Simulation summary

| Formula | Symmetry | Case | Method | Remark | Result | measured |
|---|---|---|---|---|---|---|
| TaNbAsP | Imm2 | - | MS2 | - | density of states within about 0.2 eV of the Fermi level 0.164 states/eV per atom; mean Fermi velocity 3.319 10⁵ m/s | - |
| Cd4Se3Te | Cm | +3.38% shear strain between [010] and [100] | r²SCAN | - | electron effective mass 0.09 m_e | - |
| B₈N₇P | Pm | +0.8% uniaxial strain along [010] | GFN1-xTB (tight binding) | - | energy relative to the unstrained cell 0.908 meV/atom; uniaxial stress, positive in tension 5.448 GPa | - |
| Mg2HfSiO6 | R3 | +1.2% uniaxial strain along [0001] | LAK | - | calculated band gap 5.7 eV | - |
| BaTiO3 | I4/m | +1% biaxial strain in the (001) plane | GLLB-SC | - | calculated band gap 4.9 eV | unstrained BaTiO3 (P4mm): band gap 3.25 eV |
| Li3As | P63/mmc | - | PET-OMAD-S (machine-learned potential) | - | shear modulus (Hill average) 30.01 GPa; Young's modulus (Hill average) 69.78 GPa; elastic constant C11 88.11 GPa; elastic constant C12 17.24 GPa; elastic constant C13 1.29 GPa; elastic constant C33 94.59 GPa | - |
| karrooite (MgO₅Ti₂) | Cmcm | +1% biaxial strain in the (001) plane | SevenNet-l3i5 (machine-learned potential) | - | volume 12 Å³/atom | unstrained MgO5Ti2 (Cmcm): volume 11.37 Å³/atom (diffraction) |
| PdNiAg2 | Pmmm | spins alternating (010) planes | GGA-PBE | - | calculated band gap 0.0 eV | - |
| GeHfO₈Ti₂ | P2 | - | r²SCAN | - | volume 12 Å³/atom | - |
| HfNb7C2N6 | Pmm2 | -1.2% biaxial strain in the (100) plane | r²SCAN | - | longest distance from Nb to its first shell of neighbours 2.279 Å; strain normal to the (100) plane 0.449 % | - |
| alpha-HNaO | - | -1% uniaxial strain along [100] | PET-OMAD-S (machine-learned potential) | doubtful: it relaxed to a cell whose proportions differ from the given one's by over 8% | volume 10 Å³/atom | unstrained HNaO (P21/m): volume 10.98 Å³/atom (diffraction) |
| GeNi₄Si₃ | Pm | +1% biaxial strain in the (001) plane | GGA-PBEsol | - | calculated band gap 0.0 eV | - |
| Ni₄Pt₃RuSi₈ | Pm | - | r²SCAN | - | calculated band gap 0.0 eV | - |
| anti-CdCl2-type Cs2O | R-3m | +2.4% biaxial strain in the (0001) plane, other dimensions held | r²SCAN | without LO-TO splitting | highest zone-center phonon 266 cm-1 | - |
| Ge₅Sn₃ | P3m1 | -2.4% uniaxial strain along [0001] | GGA-PBE | doubtful | energy relative to the unstrained cell 5.409 meV/atom | - |
| GeHgS₂ | - | two-dimensional structure | GGA-PBEsol | doubtful | ionization potential 5.8 eV | - |